Simulation summary

hexagonal ZnS, biaxial ε_∥ = +1.5%, (10-10) plane by SCAN => volume 19.7 Å³/atom; vs experimental value: unstrained ZnS (P63mc): volume = 19.81 Å³/atom (diffraction)
Al1 Ga5 N6 [P-6m2, no. 187] by PBE+D3(BJ) => volumetric mass density 4.863 g/cm3, nearest-neighbor distance averaged over all atoms 1.851 Å, unit-cell edge length a 3.207 Å, ⟨d⟩ from the Ga site to its 3 NNs 1.851 Å
As2 Ga2 In1 N1 [P3m1, no. 156] by DFT (PBEsol) => volume 20.4 Å³/atom
ordered CdSe0.5Te0.5 [R3m, no. 160], biaxial ε_∥ = -3%, (0001) plane by PET-OMat-S+D3(BJ) (machine-learned potential) => strain energy per atom 13.06 meV/atom, mean in-plane stress (negative in compression) -2.256 GPa
hexagonal YAlO3 by RPBE (remark: doubtful: it includes the strain energy of another functional's geometry) => E_form -3.04 eV atom⁻¹; vs experimental value: YAlO3 (perovskite, Pnma): formation enthalpy = -1813.4 kJ/mol (298 K)
Te2 V1, 2D sheet by DFT (PBE) => largest on-site spin moment 1.080 Bohr magnetons
Ge2 Sb1 Sc1 Se5, 2D sheet, in-plane ε_xx = ε_yy = +2% by DFT (PBE) => calculated minimum vertical band gap 0.694 eV
Ag1 Hg1 In6 [P-6m2, no. 187] by PET-MAD-S 1.6 (machine-learned potential) (remark: doubtful: it relaxed to a cell whose proportions differ from the given one's by over 8%) => volume 24.4 Å³/atom
B2 Fe5 Si1 [I4/mcm, no. 140], biaxial ε_∥ = -1.6%, (001) plane by PET-OMat-S (machine-learned potential) => strain energy per atom 5.211 meV/atom, mean in-plane stress (negative in compression) -5.430 GPa
LuAgSn [P-62m], on the lattice of ScAgSn by DFT (r2SCAN) => calculated electronic band gap 0.00 eV
A15 V3Au by TPSS => electronic DOS in a window of about ±0.2 eV centered on the Fermi energy 1.732 states/eV per atom
Sr2GaTaO6 [I4/m] by DFT (PBE) => volume 12.7 Å³/atom; vs experimental value: volume = 12.27 Å³/atom (298 K, diffraction)
Ag1 In1 Sn2 [P-6m2, no. 187], under uniaxial strain of -2% in the [11-20] direction by DFT (LDA) => volume 24.6 Å³/atom
Pb4 S5 Se2 Sn3 [R3m, no. 160], biaxial ε_∥ = -1%, (0001) plane by PET-MAD-S 1.6 (machine-learned potential) => volume 26.5 Å³/atom
ordered CdIn1.5Ga0.5O4 [R-3m, no. 166] by MACE-MPA-0 (machine-learned potential) => lowest zone-centre optic mode frequency (negative when imaginary) 82.58 cm^-1
BiAlO3 [R3m], at 7.5 GPa by HSE06@PBE => calculated electronic band gap 3.81 eV
spinel Lu2CdSe4 by DFT (PBEsol) => volume 26.8 Å³/atom
Al3 La2 Lu1 O9 [Cmmm, no. 65], at p = 6 GPa by PET-OMat-S+D3(BJ) (machine-learned potential) => volume 10.2 Å³/atom
Al1 La1 Ru1 [Imma, no. 74] by DFT (PBE) => unit-cell edge length a 5.877 Å, unit-cell parameter b 5.910 Å, unit-cell edge length c 6.977 Å, volumetric mass density 7.317 g/cm3, nearest-neighbor distance averaged over all atoms 2.748 Å, shortest La–X distance (X in the first shell) 2.809 Å
Cd4 S6 Si1 [Cc, no. 9] by DFT (PBEsol) => calculated minimum vertical band gap 1.425 eV; vs experimental value: band gap = 2.75 eV (monoclinic)
Al3 B3 N5 P1 [P3m1, no. 156] by r²SCAN+D3(BJ) => calculated minimum vertical band gap 1.063 eV
Bi2 Fe1 O6 Sc1 [R3, no. 146], biaxial ε_∥ = +0.75%, (0001) plane by LDA+U (remark: not the ground state) => calculated electronic band gap 2.12 eV
Cu1 La1 Mn4 [Amm2, no. 38] by DFT (PBE) => unit-cell edge length a 3.978 Å, unit-cell parameter b 16.24 Å, unit-cell edge length c 9.447 Å
ilmenite-type ZnSnO3 [R-3, no. 148] by DFT (PBE) => volume 11.9 Å³/atom